DFT results

Within DFT-PBE, geikielite (MgTiO3) is found to have a V/N of 10.5 Å³/atom. Experimentally, it has a volume of 10.25 Å³/atom (diffraction). dolomite CaMg(CO3)2 (R-3) was studied in vdW-DF-cx, where its V/N equals 10.7 Å³/atom. In the lab, it shows a volume of 10.69 Å³/atom (diffraction). Within r2SCAN+D3, K2ZnSn2Se6 (P4/ncc) is found to have a lattice parameter a of 8.150 Å and a unit cell dimension c of 19.580 Å. Experimentally, it has a = 8.151, c = 19.57 Å (293 K, diffraction). zinc-blende AlN was studied in PBE+D3 (remark: without LO-TO splitting), where its ω_max(Γ) equals 654 1/cm. Experiment gives AlN (F-43m) a highest zone-centre phonon of 646 cm⁻¹ (film, infrared spectroscopic ellipsometry). Within MS2, Reuss's bound, as under hydrostatic pressure, CsH2PO4 (P21/m) is found to have a bulk elastic modulus of 21 GPa. Within B3LYP, CdCl2-type NiCl2 (R-3m) (remark: it relaxed far from the starting structure; in its own antiferromagnetic order) is found to have a net magnetic moment μ of 0.00 μB/atom. K2SiO3 (P21/c) was studied in HSE06+D3, where its V/N equals 16.1 Å³/atom. Experimentally, it has a volume of 16.80 Å³/atom (diffraction). TiOBr (Pmmn) was studied in B3LYP (remark: it relaxed far from the starting structure), where its V/N equals 29.6 Å³/atom. In experiments on it, the volume is 18.77 Å³/atom (diffraction). CuF (F-43m) was studied in DFT-r2SCAN, where its V/N equals 13.7 Å³/atom. Within DD-RSH-CAM with spin-orbit coupling, CsGeI3 (R3m) (on the r2SCAN+rVV10 structure) is found to have a computed smallest valence-to-conduction band separation at the same k-point of 1.23 eV. Experimentally, it has a band gap of 1.63 eV. Within DFT-PBE, In (I4/mmm) is found to have a c33 of 38.9 GPa, a c44 of 5.5 GPa and a c66 of 3.1 GPa. In the lab, In (I4/mmm) shows a C33 of 44.4 GPa (single crystal, 293 K), a C44 of 6.52 GPa (tetragonal, single crystal) and a C66 of 12 GPa (tetragonal, In type). CeRu2Si2 (I4/mmm) was studied in r2SCANh (remark: in its own antiferromagnetic order), where its net magnetic moment μ equals 0.00 μB/atom. Within vdW-DF2, orthorhombic LaInO3 (Pnma) is found to have a V/N of 15.3 Å³/atom. Experimentally, it has a volume of 13.97 Å³/atom (295 K, diffraction). Rb4Ge(P2S6)2 (C2/c) was studied in revPBE (remark: it relaxed far from the starting structure), where its V/N equals 35.9 Å³/atom. In the lab, it shows a volume of 27.35 Å³/atom (293 K, diffraction). 2H-ZnS was studied in DFT-r2SCAN, where its V/N equals 19.6 Å³/atom. Experiment gives ZnS (P63mc) a volume of 19.81 Å³/atom (diffraction). Within BEEF-vdW, inverse spinel MgFe2O4 (Imma) is found to have a bulk elastic modulus of 154 GPa. Experimentally, MgFe2O4 (alloy, Fd-3m) has a bulk modulus of 176.3 GPa (ultrasonics at 300 MPa). YAG (Y3Al5O12) (Ia-3d) was studied in RPBE (remark: the highest polar mode's), where its TO phonon frequency at Γ equals 739 1/cm. rhombohedral perovskite CsGeBr3 was studied in BLYP (remark: it relaxed far from the starting structure), where its lattice parameter a equals 8.170 Å and its unit cell dimension c equals 12.011 Å. Experimentally, CsGeBr3 (R3m) has a = 7.899, c = 9.998 Å (powder X-ray diffraction). Cu2SnS3 (Cc) (with r2SCAN cell and atomic positions) was studied in DFT-HSE06, where its computed E_gap equals 0.58 eV. Al2W3O12 (Pbcn) was studied in r2SCAN+rVV10, where its cohesive energy equals 6.53 eV per atom. Within r2SCANh, hcp Sc is found to have a bulk elastic modulus of 59 GPa. In experiments on it, the bulk modulus is 56.6 GPa (CRC Handbook value). Within r2SCAN+D4, LaAl (Cmcm) is found to have a lattice parameter a of 9.444 Å, a cell length b of 7.769 Å and a unit cell dimension c of 5.731 Å. Within RPBE, cubic BAs (remark: without LO-TO splitting) is found to have an ω_max(Γ) of 670 1/cm. Experiment gives it a highest zone-centre phonon of 698 cm⁻¹ (zinc blende, single crystal, 294 K, Raman spectroscopy). Within DFT (LDA), InSb2Se4Br (C2/m) is found to have a lattice parameter a of 20.435 Å, a cell length b of 3.969 Å, a unit cell dimension c of 11.656 Å and a β of 118.65 deg. Experiment gives InSb2Se4Br (C2/m) a = 20.772, b = 4.002, c = 11.939 Å (293 K, X-ray diffraction, on the paper's own axes).